## tetragonal Mg₅Cd₂Ga in I4/mcm
r²SCAN results
mass per unit volume: 4.10 g/cm^3
formation energy ΔE_cp relative to the most competing phases: 43 meV/atom
energy of cohesion: 1.77 eV/atom
DOS(E_F): 0.35 per eV per atom

## Na2CuVO4 in Pmn21, (101) surface
r²SCAN results
surface energy per unit area: 0.41 J m⁻²

## tetragonal Pt₂ThS₄ in I4₁/a
r²SCAN results
mean atomic volume: 20.3 Å³ per atom

## tetragonal LiMg₂Ni₄AlO₈ in I4/mmm
r2SCAN+U results
shear modulus G: 118 GPa
E: 293 GPa

## rhombohedral lead hafnate in R3c
G₀W₀@r2SCAN (with r2SCAN's spin-orbit coupling added) results
minimum vertical band gap from one-shot GW with spin-orbit coupling: 4.23 eV
calculated G0W0+SOC direct–fundamental gap difference: 0.00 eV

## cubic Sc₄GaS₃ in Pm3̄m, (100) surface
r²SCAN results
surface energy per unit area: 0.76 J m⁻²

## ZrTiNb in P3m1
r²SCAN results
incompressibility: 112 GPa

## cubic strontium hafnate in Pm3̄m
r2SCANh results
ΔH_f: -3.63 eV/atom
measured: SrHfO3 (Pnma): formation enthalpy -3.697 eV/atom (298 K, Kubaschewski's thermochemical tables)

## rhombohedral HfSnO₃ in R3m
r2SCAN+rVV10 results
mass per unit volume: 8.07 g/cm^3
formation energy ΔE_cp relative to the most competing phases: 149 meV/atom
energy of cohesion: 6.50 eV/atom

## Sc3TiB8 in Fmmm
r²SCAN results
shear modulus G: 220 GPa
E: 489 GPa

## trigonal SnSb₄As₃ in P3̄m1
r²SCAN results
ΔH_f: 0.00 eV/atom

## AlGe2Si2As in P3m1, (11-20) surface
r²SCAN results
WF: 4.83 eV

## orthorhombic InAsSe in Pnma
HSE results
calculated energy band gap: 1.25 eV

## orthorhombic Zr₆Ta₂O₁₇ in Ima2, temperature: 300
Boltzmann equation in r2SCAN results
mean phonon Γ/ω (r2SCAN, 300 K): 1.8 %
off-diagonal fraction κ_OD/κ_L at 300 K (BTE, r2SCAN): 22.19 %

## orthorhombic Mg₂BeS₃ in Imm2, temperature: 300
Boltzmann equation in the hybrid HSE06 results
average lattice thermal conductivity at 300 K from the Boltzmann transport equation (HSE06): 21.22 W/(m·K)
phonon thermal conductivity κ_ph at 300 K in the direction of poorest heat conduction, calculated with HSE06: 20.2 W/(m·K)
κ_L,max/κ_L,min at 300 K (HSE06, BTE): 1.12
mean ratio of phonon linewidth to phonon frequency at 300 K from the Boltzmann equation with HSE06 force constants: 0.82 %
fractional contribution of the wave-like channel to κ_ph at T = 300 K (BTE, HSE06 force constants): 0.88 %

## AgCuRh2O4 in R-3m
r²SCAN results
mean atomic volume: 12.2 Å³ per atom